{"compound": "double perovskite MgBa2TeO6", "method": "r2SCAN meta-GGA", "remark": "without LO-TO splitting", "highest-frequency Γ mode without LO–TO splitting [cm-1]": 717, "lab value": "highest zone-centre phonon = 724 cm⁻¹ (powder, Raman)"}
{"compound": "K3Nb3O12B2", "space_group": "P31m", "method": "r2SCAN meta-GGA", "optical dielectric constant": 4.08, "vibrational part of the static dielectric constant": 19.2, "refr. index": 2.02, "optical birefringence": 0.023, "electronic zero-frequency reflectivity R(0)": 0.114, "electronic polarizability volume [Å³ per formula unit]": 32.1}